Compound	Space group	Case	Theory	V/N [Å³ per atom]	observed
potassium niobium selenide KNbSe₃	R3m	-	MACE-MPA-0+D3(BJ) (machine-learned potential)	26.6	-
tin germanide SnGe₅	C2/m	+1% biaxial strain in the (001) plane	PET-MAD-S 1.6 (machine-learned potential)	25.3	-
CrWN2	Pmm2	+2% uniaxial strain along [010]	r²SCAN	9.3	-
WMo2CrN4	P3m1	-1.5% uniaxial strain along [0001]	PBEsol	9.3	-
rock-salt LiBr	Fm-3m	at 3 GPa	PET-MAD-S 1.6 (machine-learned potential)	18.7	LiBr (Fm-3m) at ambient pressure: volume 20.81 Å³/atom (diffraction)
niobium vanadium molybdenum sulfide NbV₂MoS₆	R3	+0.5% biaxial strain in the (0001) plane	PBEsol	16.1	-
Nd-Li-Ag compound Nd₂Li₃Ag	R3̄m	+3% uniaxial strain along [0001]	PBEsol	22.4	-
cubic perovskite KNiF₃	-	-	SevenNet-l3i5 (machine-learned potential)	13.5	-
copper gallium sulfide CuGaS₂	P3m1	+1% biaxial strain in the (10-10) plane	PET-OMAD-S (machine-learned potential)	18.7	unstrained CuGaS2 (I-42d): volume 18.72 Å³/atom (diffraction)
lithium tantalum niobium oxide Li₂TaNbO₆	R3̄	-3% biaxial strain in the (11-20) plane	PET-MAD-S 1.6 (machine-learned potential)	10.1	-
Ni-Fe compound NiFe	C2/m	-3% uniaxial strain along [010]	PBE	11.2	unstrained NiFe (P4/mmm): volume 11.49 Å³/atom (diffraction)
Fe-Co-Mn compound Fe₃CoMn₂	P3m1	-	PET-OMat-S (machine-learned potential)	10.3	-